{"compound": "ordered CuGa₀.₅Al₀.₅O₂", "space_group": "P-3m1, trigonal", "experiment": "CuGa0.5Al0.5O2 (alloy, R-3m): band gap = 2.84 eV (optical absorption)", "method": "GW (G0W0 from PBE)", "calculated Eg [eV]": 2.33}